Simulation summary

Task: estimate the r2SCAN+rVV10 result for ScBiSb2Te6 (R3m) (remark: without LO-TO splitting).
Answer: highest phonon wavenumber at q = 0 (without LO–TO splitting) 233 cm-1

Q: What does HSE06 give for Ta2PtAl3 (#194) (remark: without LO-TO splitting)?
A: The highest phonon wavenumber at q = 0 (without LO–TO splitting) is 538 cm-1.

Q: What does r2SCAN give for Cu3In3SiSe8 (P-4) (remark: without LO-TO splitting)?
A: The highest phonon wavenumber at q = 0 (without LO–TO splitting) is 413 cm-1.

Task: estimate the r2SCAN result for Ir2CuZn (#99) (+0.75% uniaxial deformation along [100]) (remark: without LO-TO splitting).
Answer: highest phonon wavenumber at q = 0 (without LO–TO splitting) 224 cm-1

Q: What does HSE06 give for YOs2P2 (I4/mmm) (remark: without LO-TO splitting)?
A: The highest phonon wavenumber at q = 0 (without LO–TO splitting) is 477 cm-1.

Q: What does r2SCAN+D3(BJ) give for ordered AlTe0.75Se0.25At (#1) (at 1 GPa) (remark: without LO-TO splitting)?
A: The highest phonon wavenumber at q = 0 (without LO–TO splitting) is 396 cm-1.

Q: What does MACE-MPA-0 (machine-learned potential) give for Sr2CdO3 (#71) (remark: without LO-TO splitting)?
A: The highest phonon wavenumber at q = 0 (without LO–TO splitting) is 379 cm-1.

Task: estimate the PBEsol result for BaPtAs2 (Cmcm) (remark: without LO-TO splitting).
Answer: highest phonon wavenumber at q = 0 (without LO–TO splitting) 202 cm-1

Q: What does SevenNet-0 (machine-learned potential) give for Mg2Pb5Se2Te5 (#160) (remark: without LO-TO splitting)?
A: The highest phonon wavenumber at q = 0 (without LO–TO splitting) is 240 cm-1.

Q: What does HSE06 give for ScPdCuGe2 (#119) ((001) biaxial strain, ε = -2.4%) (remark: without LO-TO splitting)?
A: The highest phonon wavenumber at q = 0 (without LO–TO splitting) is 311 cm-1.

Q: What does PBEsol give for InAlP2 (P3m1) (at 4 GPa) (remark: without LO-TO splitting)?
A: The highest phonon wavenumber at q = 0 (without LO–TO splitting) is 437 cm-1.

Q: What does PBEsol give for B3As2Sb (#44) (remark: without LO-TO splitting)?
A: The highest phonon wavenumber at q = 0 (without LO–TO splitting) is 685 cm-1.

Q: What does r2SCAN give for LaNbS4 (#88) (remark: without LO-TO splitting)?
A: The highest phonon wavenumber at q = 0 (without LO–TO splitting) is 423 cm-1.

Q: What does PBEsol give for Ti2ZnAl (#139) (remark: without LO-TO splitting)?
A: The highest phonon wavenumber at q = 0 (without LO–TO splitting) is 344 cm-1.

Task: estimate the r2SCAN result for PdAu2Zn (#119) (remark: without LO-TO splitting).
Answer: highest phonon wavenumber at q = 0 (without LO–TO splitting) 167 cm-1

Q: What does r2SCAN give for MoNi2 (#63) (in the MoRh2 lattice) (remark: without LO-TO splitting)?
A: The highest phonon wavenumber at q = 0 (without LO–TO splitting) is 198 cm-1.

Q: What does PBEsol+U+D3(BJ)-ATM give for zinc-blende ZnS (F-43m) (-1% uniaxial strain along [001]) (remark: without LO-TO splitting)?
A: The highest phonon wavenumber at q = 0 (without LO–TO splitting) is 297 cm-1.
Measurements on unstrained ZnS (F-43m) find a highest zone-centre phonon of 276.9 cm⁻¹ (inelastic neutron scattering at room temperature).

Q: What does HSE06 give for InGa2P2Sb (Imm2) (-2.25% uniaxial strain along [010], other dimensions held) (remark: without LO-TO splitting)?
A: The highest phonon wavenumber at q = 0 (without LO–TO splitting) is 349 cm-1.

Task: estimate the rVV10 result for Hf2Zr2S3Se5 (P3m1) (remark: without LO-TO splitting).
Answer: highest phonon wavenumber at q = 0 (without LO–TO splitting) 306 cm-1

Task: estimate the PBEsol result for ScHfS (#129) (remark: without LO-TO splitting).
Answer: highest phonon wavenumber at q = 0 (without LO–TO splitting) 388 cm-1

Task: estimate the r2SCAN result for ordered HgSe0.5Te0.5 (#160) ((11-20) biaxial strain, ε = +4.5%) (remark: without LO-TO splitting).
Answer: highest phonon wavenumber at q = 0 (without LO–TO splitting) 152 cm-1

Task: estimate the EAM (force field) result for Ta2PtPd (Amm2) (remark: without LO-TO splitting).
Answer: highest phonon wavenumber at q = 0 (without LO–TO splitting) 172 cm-1

Q: What does PET-OMAD-S (machine-learned potential) give for HfV3P2 (#107) ((110) biaxial strain, ε = +1.5%) (remark: without LO-TO splitting)?
A: The highest phonon wavenumber at q = 0 (without LO–TO splitting) is 396 cm-1.

Q: What does r2SCAN give for RuRh5 (#65) (remark: without LO-TO splitting)?
A: The highest phonon wavenumber at q = 0 (without LO–TO splitting) is 235 cm-1.